SnGe3S2Se2 (Pm), nanosheet, 1 monolayer
functional: r2SCAN+rVV10
calculated minimum direct band gap: 1.614 eV

tetragonal WSi2, neutral tungsten vacancy (V_W), +1% biaxial strain in the (001) plane, 27-atom supercell
functional: PBE
average outward relaxation of the first-neighbor shell around the defect: -0.023 Å
maximum host-atom displacement Δr_max: 0.037 Å

BiSeI (Pnma)
functional: r2SCAN+D3(BJ)
a-axis length: 8.811 Å
b lattice parameter: 4.231 Å
cell parameter along the c axis: 10.69 Å
measured: a = 8.707, b = 4.22, c = 10.584 Å (on the paper's own axes)

(100) C54 TiGe2 surface (Fddd), 6.2 Å thick film
functional: r2SCAN
remark: doubtful: it includes the strain energy of another functional's geometry
surface energy per unit area: 1.63 J m-2

(110) zinc-blende CdO surface, 5.4 Å thick film
functional: rSCAN
calculated band gap: 1.01 eV
measured: bulk CdO (Fm-3m): optical gap 2.5 eV (direct)

Ga3BP4 (P-43m)
functional: PBE
B0: 91 GPa

(110) thortveitite-type Mg2As2O7 surface, 15.5 Å thick film
functional: HSE03
ionization potential: 8.74 eV

(010) SnGe surface (P21/m), hydrogen-terminated film, 4.4 Å thick
functional: PBE
slab thickness between the outermost non-H nuclei: 2.230 Å
shortest distance between non-H atoms: 2.454 Å

Ag5In3 (P-3m1), Pb substituting for Ag (site 2 of 3), 1 in 20
functional: PBE
remark: doubtful
substitution energy E_sub: 0.16 eV

(110) CoNiSi4 surface (I41/amd), 7.5 Å thick film
functional: PBEsol
work function Φ: 5.05 eV

HfTiGeSiO8 (Pm)
functional: BLYP
orientationally averaged effective hole mass (harmonic average): 1.790 mₑ

Sr2AgO4 (I4/mmm)
functional: LDA
remark: doubtful
DOS near EF (about ±0.2 eV): 0.171 states/eV per atom

rhombohedral GeSe (R3m), (11-20) surface, 15.7 Å film
functional: HSE06@PBE
ionization potential: 5.00 eV
measured: GeSe (orthorhombic layered, Pnma): ionisation energy 5.48 eV (XPS)

Sc2BiAlO6 (R3)
functional: PBE
average volume per atom: 12.2 Å³ per atom

Si2GeO6 (C2)
functional: LDA
calculated band gap: 4.43 eV

1T-HfS2, nitrogen-for-sulfur substitution (N_S), site fraction 1/18
functional: vdW-DF2
remark: doubtful: it includes the strain energy of another functional's geometry
substitution energy E_sub: 1.29 eV